Simulation summary

With HSE, we obtain for TiZn₅ in P2/m a volume of 15.0 Å3/atom.
With LDA, we obtain for Co₂FeAl in Fm-3m ([001] axis strained uniaxially by -1.2%) a volume of 10.7 Å3/atom.
Calculations on K3NaMoWO8 in P3m1 with GGA-PBEsol yield a volume of 17.1 Å3/atom.
Calculations on Hf₄ZrTiN₄ in P2/m with r²SCAN yield a volume of 13.5 Å3/atom.
Calculations on GeBi2Se4 in R-3m (at 1.5 GPa) with optB86b-vdW yield a volume of 26.1 Å3/atom.
With r²SCAN, we obtain for CaAg₂In in Fm-3m (1.5 GPa) a volume of 21.0 Å3/atom.
Calculations on AgInSb in Ima2 with r²SCAN yield a volume of 23.6 Å3/atom.
With rVV10, we obtain for SO₂ in Pmc2₁ (remark: doubtful: two programs disagree under rVV10) a volume of 13.9 Å3/atom. Experiment gives SO2 (Aea2) a volume of 18.45 Å³/atom (143 K, diffraction).
Calculations on GaAl₄N₅ in I4/m with PET-OMat-S+D3(BJ) (machine-learned potential) yield a volume of 8.5 Å3/atom.
Calculations on Nb₂B₃ in Imm2 with MS2 yield a volume of 10.6 Å3/atom.
Calculations on MgZrRu4 in F-43m (+2% biaxial strain in the (001) plane) with r²SCAN+D3(BJ)-ATM yield a volume of 16.0 Å3/atom.
Calculations on Ba₂BeN₂ in I4/mmm with revTPSS yield a volume of 20.4 Å3/atom.
Calculations on SrPb₂Br₅Cl in Cm with r²SCAN yield a volume of 34.9 Å3/atom.
Calculations on Ir₆SiGe in I-42m ([001] axis strained uniaxially by +1.5%) with PET-MAD-S 1.6 (machine-learned potential) yield a volume of 14.1 Å3/atom.
Calculations on SrHfO₃ in R-3 with r²SCAN yield a volume of 14.8 Å3/atom.
Calculations on In₅As₃Sb₂ in R3m with PET-OMAD-S (machine-learned potential) yield a volume of 30.7 Å3/atom.
Calculations on GaVO₄ in I4₁/a with PET-MAD-S 1.6 (machine-learned potential) yield a volume of 12.3 Å3/atom.
With GGA-PBEsol, we obtain for RhNiSi2 in P4mm a volume of 12.3 Å3/atom.
With SevenNet-0+D3(BJ) (machine-learned potential), we obtain for AlInO2Cl2 in Pmm2 a volume of 17.6 Å3/atom.
Calculations on Gd₃HfO in P-4m2 with MACE-MPA-0 (machine-learned potential) yield a volume of 23.1 Å3/atom.
With r²SCAN, we obtain for CdZn₃Se₂Te₂ in Cm a volume of 27.1 Å3/atom.
Calculations on Cd₄S₃Te in Pm with revTPSS yield a volume of 27.9 Å3/atom.
Calculations on In₂CuGa₃O₆ in C2/m (-3% equibiaxial strain in (001)) with GGA-PBEsol yield a volume of 11.6 Å3/atom.
With GGA-PBEsol, we obtain for Sn₇Ge in I-42m a volume of 25.9 Å3/atom.
Calculations on MgZr₃N in Pmmm (-2.4% equibiaxial strain in (100)) with HISS yield a volume of 18.3 Å3/atom.
With r²SCAN, we obtain for Zr₂Si in I4/mcm a volume of 19.4 Å3/atom. Experiment gives it a volume of 19.29 Å³/atom (diffraction).
Calculations on Cu₂Bi₂O₂SSe in P4mm ([001] axis strained uniaxially by +2.4%) with r²SCAN+D3(BJ) yield a volume of 16.6 Å3/atom.
Calculations on ZrNb₂Mo in Cmmm with HSE yield a volume of 18.4 Å3/atom.
With MACE-MPA-0 (machine-learned potential), we obtain for Ta₂Si in P-3m1 (-1% equibiaxial strain in (10-10)) a volume of 16.8 Å3/atom.
Calculations on Hf₂VS₃Se₃ in P3m1 with rVV10 yield a volume of 22.6 Å3/atom.
Calculations on ScZn₂SbO₆ in R3 ([0001] axis strained uniaxially by +2.4%) with MACE-MPA-0 (machine-learned potential) yield a volume of 11.6 Å3/atom.
With GGA-PBEsol, we obtain for Ba2Ca4P2SbAs in I4mm a volume of 36.1 Å3/atom.